PBEsol run on Ga3BP4 (Cm) finished: theoretical Vickers hardness (Hv, empirical model) = 9.556 GPa, longitudinal acoustic velocity (polycrystalline average) = 6.698 km s⁻¹, polycrystalline shear wave velocity = 3.965 km s⁻¹, elastic Debye temperature θD = 501.4 K
PET-OMAD-S (machine-learned potential) run on indium(III) phosphide finished: theoretical Vickers hardness (Hv, empirical model) = 4.773 GPa, longitudinal acoustic velocity (polycrystalline average) = 4.709 km s⁻¹, polycrystalline shear wave velocity = 2.576 km s⁻¹, elastic Debye temperature θD = 290.9 K; vs experimental value: Knoop hardness 4.51 GPa, longitudinal speed of sound 5.16 km/s, transverse speed of sound 3.1 km/s, Debye temperature 321 K
PBEsol run on In2Ga2AlAs2P3 (Cm) finished: theoretical Vickers hardness (Hv, empirical model) = 5.871 GPa, longitudinal acoustic velocity (polycrystalline average) = 5.185 km s⁻¹, polycrystalline shear wave velocity = 2.912 km s⁻¹, elastic Debye temperature θD = 338.6 K
GFN1-xTB (tight binding) run on In4P3Sb (P-43m) finished: theoretical Vickers hardness (Hv, empirical model) = 1.892 GPa, longitudinal acoustic velocity (polycrystalline average) = 3.995 km s⁻¹, polycrystalline shear wave velocity = 1.590 km s⁻¹, elastic Debye temperature θD = 176.2 K
HISS run on SnCGeSi5 (Pmm2) finished: theoretical Vickers hardness (Hv, empirical model) = 10.93 GPa, longitudinal acoustic velocity (polycrystalline average) = 7.228 km s⁻¹, polycrystalline shear wave velocity = 4.365 km s⁻¹, elastic Debye temperature θD = 540.5 K
SOGGA run on AlInGaAsP2 (C222_1) finished: theoretical Vickers hardness (Hv, empirical model) = 5.879 GPa, longitudinal acoustic velocity (polycrystalline average) = 5.460 km s⁻¹, polycrystalline shear wave velocity = 3.010 km s⁻¹, elastic Debye temperature θD = 354.1 K
HSEsol run on AlInGa4P2As4 (C222) finished: theoretical Vickers hardness (Hv, empirical model) = 7.021 GPa, longitudinal acoustic velocity (polycrystalline average) = 5.401 km s⁻¹, polycrystalline shear wave velocity = 3.095 km s⁻¹, elastic Debye temperature θD = 363.7 K
PBEsol run on In2Al2GaP4As (Imm2) finished: theoretical Vickers hardness (Hv, empirical model) = 5.948 GPa, longitudinal acoustic velocity (polycrystalline average) = 5.615 km s⁻¹, polycrystalline shear wave velocity = 3.121 km s⁻¹, elastic Debye temperature θD = 365.6 K
PBEsol run on Sn4Si3Ge (Cm) finished: theoretical Vickers hardness (Hv, empirical model) = 5.362 GPa, longitudinal acoustic velocity (polycrystalline average) = 4.702 km s⁻¹, polycrystalline shear wave velocity = 2.717 km s⁻¹, elastic Debye temperature θD = 298.4 K
PBEsol run on Al4Si3GeP4 (Cm) finished: theoretical Vickers hardness (Hv, empirical model) = 7.265 GPa, longitudinal acoustic velocity (polycrystalline average) = 7.574 km s⁻¹, polycrystalline shear wave velocity = 4.298 km s⁻¹, elastic Debye temperature θD = 518.6 K
HISS run on Al3BAs2P2 (Fmm2) finished: theoretical Vickers hardness (Hv, empirical model) = 9.845 GPa, longitudinal acoustic velocity (polycrystalline average) = 7.532 km s⁻¹, polycrystalline shear wave velocity = 4.421 km s⁻¹, elastic Debye temperature θD = 547.9 K
PBEsol run on GaB4As3PSb (P1) finished: theoretical Vickers hardness (Hv, empirical model) = 14.72 GPa, longitudinal acoustic velocity (polycrystalline average) = 6.872 km s⁻¹, polycrystalline shear wave velocity = 4.297 km s⁻¹, elastic Debye temperature θD = 566.1 K
PBEsol run on In3Ga3N2P2As2 (P1) finished: theoretical Vickers hardness (Hv, empirical model) = 6.085 GPa, longitudinal acoustic velocity (polycrystalline average) = 4.964 km s⁻¹, polycrystalline shear wave velocity = 2.692 km s⁻¹, elastic Debye temperature θD = 330.9 K
PBEsol run on Ga3AlPN3 (Pm) finished: theoretical Vickers hardness (Hv, empirical model) = 12.44 GPa, longitudinal acoustic velocity (polycrystalline average) = 7.248 km s⁻¹, polycrystalline shear wave velocity = 4.088 km s⁻¹, elastic Debye temperature θD = 575.5 K
SevenNet-0 (machine-learned potential) run on InB3N4 (P-43m) finished: theoretical Vickers hardness (Hv, empirical model) = 13.66 GPa, longitudinal acoustic velocity (polycrystalline average) = 9.262 km s⁻¹, polycrystalline shear wave velocity = 4.194 km s⁻¹, elastic Debye temperature θD = 698.0 K
PET-MAD-S 1.6 (machine-learned potential) run on SnGe5N8 (F-43m) finished: theoretical Vickers hardness (Hv, empirical model) = 21.31 GPa, longitudinal acoustic velocity (polycrystalline average) = 7.795 km s⁻¹, polycrystalline shear wave velocity = 4.574 km s⁻¹, elastic Debye temperature θD = 690.7 K
PBEsol run on InGa5N4As2 (P1) finished: theoretical Vickers hardness (Hv, empirical model) = 9.515 GPa, longitudinal acoustic velocity (polycrystalline average) = 5.803 km s⁻¹, polycrystalline shear wave velocity = 3.208 km s⁻¹, elastic Debye temperature θD = 430.3 K
GFN1-xTB (tight binding) run on B4AsP3 (Cm) finished: theoretical Vickers hardness (Hv, empirical model) = 20.43 GPa, longitudinal acoustic velocity (polycrystalline average) = 9.751 km s⁻¹, polycrystalline shear wave velocity = 6.153 km s⁻¹, elastic Debye temperature θD = 874.2 K
LDA run on AlGaAsSb (Cc) finished: theoretical Vickers hardness (Hv, empirical model) = 5.752 GPa, longitudinal acoustic velocity (polycrystalline average) = 4.863 km s⁻¹, polycrystalline shear wave velocity = 2.798 km s⁻¹, elastic Debye temperature θD = 316.2 K
PBEsol run on gallium antimonide finished: theoretical Vickers hardness (Hv, empirical model) = 4.681 GPa, longitudinal acoustic velocity (polycrystalline average) = 4.091 km s⁻¹, polycrystalline shear wave velocity = 2.359 km s⁻¹, elastic Debye temperature θD = 255.2 K; vs experimental value: Knoop hardness 4.4 GPa, longitudinal speed of sound 4.26 km/s (298 K), transverse speed of sound 2.52 km/s, Debye temperature 266 K
r2SCAN run on GaBP2 (Cm) finished: theoretical Vickers hardness (Hv, empirical model) = 13.54 GPa, longitudinal acoustic velocity (polycrystalline average) = 7.903 km s⁻¹, polycrystalline shear wave velocity = 4.871 km s⁻¹, elastic Debye temperature θD = 639.6 K
PET-MAD-S 1.6+D3(BJ) (machine-learned potential) run on In7AlP8 (F-43m) finished: theoretical Vickers hardness (Hv, empirical model) = 4.786 GPa, longitudinal acoustic velocity (polycrystalline average) = 4.930 km s⁻¹, polycrystalline shear wave velocity = 2.643 km s⁻¹, elastic Debye temperature θD = 301.9 K
HISS run on Ga2Al2AsP2Sb (Cmm2) finished: theoretical Vickers hardness (Hv, empirical model) = 7.506 GPa, longitudinal acoustic velocity (polycrystalline average) = 5.965 km s⁻¹, polycrystalline shear wave velocity = 3.469 km s⁻¹, elastic Debye temperature θD = 404.6 K
PBEsol run on Ga5BN6 (P3m1) (remark: doubtful: two programs disagree under PBEsol) finished: theoretical Vickers hardness (Hv, empirical model) = 6.413 GPa